Sc$_{5}$GaN$_{6}$ (P4/mmm), cell parameters taken from Sc$_{5}$InN$_{6}$
functional: PBE0
calculated minimum vertical band gap: 1.895 eV

Mg$_{2}$CdZn$_{3}$O$_{6}$ (R3)
functional: TPSS
calculated minimum vertical band gap: 1.319 eV

SiGe (Cm)
functional: revPBE
calculated minimum vertical band gap: 1.043 eV

Si$_{2}$COS (Cc)
functional: DFT-PBEsol
calculated minimum vertical band gap: 2.756 eV

Ca$_{2}$SnTiO$_{6}$ (Amm2)
functional: PW91
calculated minimum vertical band gap: 3.266 eV

Au2P3 (C2/m), +4.5% uniaxial strain along [001], other dimensions held
functional: DFT-HSE06
calculated minimum vertical band gap: 0.731 eV

CaCd$_{2}$ZnO$_{4}$ (P3m1)
functional: HSE06@PBE
calculated minimum vertical band gap: 1.773 eV

CsPbClBr2 (P4/mmm)
functional: DFT (LDA)
calculated minimum vertical band gap: 1.654 eV
measured: CsPbClBr2 (alloy, Pnma): band gap = 2.59 eV

Ba$_{2}$CaWS$_{6}$ (I4/m), biaxial ε$_{∥}$ = -3%, (001) plane
functional: HSE06@PBE
remark: doubtful: the step to a band edge, which was taken from another method's bands, may not hold here
calculated minimum vertical band gap: 1.115 eV

B20 RuSi, biaxial ε$_{∥}$ = -0.75%, (110) plane
functional: DFT-PBE
calculated minimum vertical band gap: 0.318 eV
measured: unstrained RuSi (P213): band gap = 0.26 eV (electrical transport)

CuAu-I ordered InGaAs2 (P-4m2)
functional: DFT-HSE06
calculated minimum vertical band gap: 0.448 eV
measured: Ga0.5In0.5As (alloy, F-43m): band gap = 0.72 eV (polycrystal, 300 K, direct, n = 5e16 to 2.5e18 cm-3, photoconductivity)

SiGe$_{2}$N$_{4}$ (P2$_{1}$/m), sheared by +4.5% between the [001] and [010] axes
functional: DFT-PBE
calculated minimum vertical band gap: 2.706 eV

CsLuTi$_{2}$O$_{6}$ (Amm2), pressure: 6 GPa
functional: DFT-HSE06
calculated minimum vertical band gap: 4.283 eV

HfZrTi$_{2}$O$_{8}$ (Pmmm), biaxial ε$_{∥}$ = +1%, (001) plane
functional: HSEsol
calculated minimum vertical band gap: 3.313 eV

Hg3AsSe4I, sheet, +2% biaxial strain in its plane
functional: HSE06@PBE
calculated minimum vertical band gap: 2.661 eV

SbI$_{3}$, 2D sheet
functional: DFT-HSE06
calculated minimum vertical band gap: 2.952 eV